Computed values

TaVW2 (space group Pmmm); PBEsol; formation energy: -0.06 eV per atom
V₂SbAsS₆ (space group Cm); PBE+D3(BJ); formation energy: -0.48 eV per atom
Ba-Cd-Pb compound BaCdPb₂ (space group Amm2); SevenNet-0 (machine-learned potential) (remark: doubtful: it relaxed to a cell whose proportions differ from the given one's by over 8%); formation energy: -0.28 eV per atom
ordered Mg₀.₅Zn₀.₅CuO₂ (space group P3m1); PBEsol; formation energy: -1.23 eV per atom
ordered PbS₀.₅Se₀.₂₅Te₀.₂₅ (space group Pm); r2SCAN+rVV10; formation energy: -0.60 eV per atom
sodium tantalum nitride NaTaN₂ (space group R3̄m); rSCAN (remark: doubtful: it includes the strain energy of another functional's geometry); formation energy: -1.11 eV per atom
titanium digermanide (TiGe₂) (space group P6/mmm); PBE; formation energy: -0.09 eV per atom
silver copper chromium selenide AgCuCr₂Se₄ (space group Cm); r2SCAN (remark: doubtful: it includes the strain energy of another functional's geometry); formation energy: -0.53 eV per atom
scandium aluminate (ScAlO₃) (space group R32); r2SCAN; formation energy: -3.49 eV per atom
calcium zinc oxide CaZnO₂ (space group P4̄m2); SevenNet-l3i5 (machine-learned potential); formation energy: -2.07 eV per atom
ordered Hf₀.₂₅Zr₀.₇₅O₂ (space group C2/m); PBE; formation energy: -3.45 eV per atom
magnesium zinc telluride MgZn₂Te₃ (space group P3m1); revPBE (remark: doubtful: it includes the strain energy of another functional's geometry); formation energy: -0.60 eV per atom
Cd₅Hg₂SeTe₆ (space group Imm2); optB88-vdW; formation energy: -0.42 eV per atom
Si₄GeC₃ (space group P4̄3m); PET-MAD-S 1.6 (machine-learned potential); formation energy: 0.16 eV per atom
C2Ge3Si3 (space group Cm); PBEsol; formation energy: 0.35 eV per atom
titanium germanide TiGe (space group P6₃/mmc), initial space group P63/mmc; PBEsol; formation energy: -0.16 eV per atom
ordered In₀.₅Ga₀.₃₇₅Sc₀.₁₂₅N (space group Pm); LDA (remark: doubtful: it includes the strain energy of another functional's geometry); formation energy: -0.53 eV per atom
BaZn2Ga2 (space group P4/nmm); PBEsol (remark: doubtful: it includes the strain energy of another functional's geometry); formation energy: -0.33 eV per atom
titanium orthosilicate (TiSiO₄) (space group F4̄3m); LAK; formation energy: -3.14 eV per atom
Mg3CdSe2Te2 (space group Pmmm); MS2; formation energy: -0.87 eV per atom
Ag5CuSn2 (space group Pmm2); PBE+D3 (remark: doubtful: it includes the strain energy of another functional's geometry); formation energy: 0.01 eV per atom
calcium lead platinum oxide CaPbPt₃O₈ (space group R3m); PBE; formation energy: -1.04 eV per atom
ZrMoN2 (space group P-3m1); SevenNet-l3i5 (machine-learned potential); formation energy: -0.81 eV per atom
2H-aluminum nitride; WC (remark: doubtful: it includes the strain energy of another functional's geometry); formation energy: -1.68 eV per atom [experiment: formation enthalpy -1.658 eV/atom (single crystal, 298.15 K, direct nitridation calorimetry)]
ordered Sc₀.₅In₀.₅N (space group R3̄m); PBEsol (remark: doubtful: it includes the strain energy of another functional's geometry); formation energy: -0.96 eV per atom
In₈N₅P₃ (space group P3m1); r2SCAN; formation energy: -0.06 eV per atom
2H-tin disulfide (space group P3̄m1); MACE-MPA-0+D3(BJ) (machine-learned potential); formation energy: -0.55 eV per atom [experiment: formation enthalpy -167 kJ/mol (298 K)]
PbSi₄C₅ (space group I4̄m2); PET-OMat-S (machine-learned potential); formation energy: 0.19 eV per atom
Li2NiFeO4 (space group I-4m2); PBEsol (remark: doubtful: it includes the strain energy of another functional's geometry); formation energy: -1.44 eV per atom
ZrMoGeSi3 (space group Amm2); vdW-DF; formation energy: -0.11 eV per atom
Ti-Cu compound TiCu (space group P3m1); vdW-DF-C09 (remark: doubtful: it includes the strain energy of another functional's geometry); formation energy: 0.12 eV per atom [experiment: TiCu (P4/nmm): formation enthalpy -19.2 kJ/mol (powder, high-temperature calorimetry)]
gold indium sulfide AuInS₃ (space group C2/c); PBE+D3(BJ) (remark: doubtful: it includes the strain energy of another functional's geometry); formation energy: -0.28 eV per atom